DFT results

According to HSE06, half-Heusler HfRhSb has a calculated least direct gap of 2.25 eV. At the HSE06 level, TlCdBr3 (Pnma) shows a calculated least direct gap of 3.63 eV. According to HSE06, SbOCl (P2_1/c) has a calculated least direct gap of 4.43 eV. At the HSE06 level, Cs6Al4O9 (R-3m) shows a calculated least direct gap of 4.31 eV. According to r²SCAN, Sr2AlH4I3 (P2_1) has a calculated least direct gap of 4.21 eV. According to HSE06, TlYO2Br2 (Pmmn) has a calculated least direct gap of 1.90 eV. At the HSE06 level, Mg2CdF6 (P-31m) shows a calculated least direct gap of 7.68 eV. At the r2SCAN+rVV10 level, defect chalcopyrite ZnGa2S4 shows a calculated least direct gap of 2.95 eV. At the r²SCAN level, PdO2 (Pnnm) shows a calculated least direct gap of 0.85 eV. At the HSE06 level, Rb2CF6 (P-42_1m) shows a calculated least direct gap of 7.07 eV. At the r2SCAN+rVV10 level, zinc-blende ZnSe (F-43m) shows a calculated least direct gap of 1.88 eV. Experiment gives ZnSe (F-43m) a band gap of 2.67 eV (300 K, direct). At the HSE06 level, Mg(OH)2 (R-3m) shows a calculated least direct gap of 6.11 eV. At the HSE06 level, Pb2(BO3)Br (P321) shows a calculated least direct gap of 4.38 eV. Experimentally, Pb2(BO3)Br (P321) has a band gap of 3.33 eV (UV absorption edge). According to HSE06, TlSbO3 (C2/m) has a calculated least direct gap of 3.32 eV. According to r2SCAN+U, Ba2CoMnO6 (C2/m) has a calculated least direct gap of 1.71 eV. At the HSE06 level, TlBO3 (R-3c) shows a calculated least direct gap of 2.87 eV.